Computed values

PBEsol predicts that Ni₂SrGe₂ (I4/mmm) has a volume of 17 Å3/atom.
PET-OMAD-S (machine-learned potential) gives WHfCN (P31m) a volume of 11 Å3/atom.
PET-OMAD-S (machine-learned potential) gives Mo₃TaTi₂ (Cmmm) a volume of 16 Å3/atom.
PBEsol+D3 gives Ga3AsPSb (P1) a volume of 24 Å3/atom.
PBEsol predicts that K₄Br₃Cl (Pm-3m) has a volume of 34 Å3/atom.
r2SCAN+D3(BJ)-ATM predicts that BiSbS3 (P21/m) has a volume of 26 Å3/atom.
PET-OMat-S (machine-learned potential) gives In₂PAs (Pmn2₁) a volume of 28 Å3/atom.
Experiment gives SnSe (Fm-3m) a volume of 27.27 Å³/atom (diffraction). PBEsol gives rock-salt SnSe (Fm-3m) a volume of 26 Å3/atom.
Measurements on Ti2N (I41/amd) find a volume of 12.58 Å³/atom (diffraction). PBE gives delta′-Ti2N (I41/amd) a volume of 13 Å3/atom.
In experiments on FeZr2 (I4/mcm), the volume is 19.01 Å³/atom (diffraction). r2SCAN predicts that C16 FeZr₂ has a volume of 19 Å3/atom.
PET-MAD-S 1.6 (machine-learned potential) predicts that TiGeSi (F222) has a volume of 15 Å3/atom.
GFN1-xTB (tight binding) predicts that In₆As₅P (Cm) has a volume of 28 Å3/atom.
r2SCAN+rVV10 predicts that ReWMoS₆ (Cm) has a volume of 18 Å3/atom.
PET-OMAD-S (machine-learned potential) gives TiZrSi₂ (P2₁/m) a volume of 16 Å3/atom.
GFN1-xTB (tight binding) predicts that NiCo₃Si₈ (Pm-3m) has a volume of 14 Å3/atom.
PBE predicts that TaTiO₄ (I4₁md) has a volume of 11 Å3/atom.
PBE predicts that Ga4AlAs5 (I-4) has a volume of 24 Å3/atom.
r2SCAN predicts that Cd₂Pb₃Se₅ (C2/m) has a volume of 27 Å3/atom.
LDA+U predicts that Ti₃ZrO₈ (Immm) has a volume of 11 Å3/atom.
MACE-MPA-0 (machine-learned potential) gives Cs2Pb2Sn2O7 (P-3) a volume of 24 Å3/atom.
r2SCAN gives RhLaGe₃ (I4mm) a volume of 20 Å3/atom.
rev-vdW-DF2 predicts that VHf₂S₃Te₃ (Cm) (remark: doubtful) has a volume of 24 Å3/atom.
PBEsol gives PbCdSSe (R3m) a volume of 24 Å3/atom.
PBE gives Cr₂AsSb (P-6m2) a volume of 18 Å3/atom.
PET-MAD-S 1.6 (machine-learned potential) predicts that B₂PN (P-4m2) has a volume of 9 Å3/atom.
MACE-MPA-0+D3(BJ) (machine-learned potential) predicts that In2GaP3 (Imm2) has a volume of 24 Å3/atom.
PBE+D3(BJ) gives NbWSe4 (C2/m) a volume of 20 Å3/atom.
PBEsol gives SnTiCa₂O₆ (R3) a volume of 13 Å3/atom.
Experiment gives FeSb2 (Pnnm) a volume of 20.32 Å³/atom (diffraction). PET-OMat-S (machine-learned potential) gives FeSb₂ (Pnnm) a volume of 20 Å3/atom.
PBE+D3(BJ) predicts that Zr₂HfSe₆ (C2/m) has a volume of 24 Å3/atom.
MACE-MPA-0 (machine-learned potential) gives TiSnGeSiO8 (P1) a volume of 19 Å3/atom.
In experiments on Rh (Fm-3m), the volume is 13.75 Å³/atom (diffraction). r2SCAN predicts that Rh (Fm-3m) has a volume of 14 Å3/atom.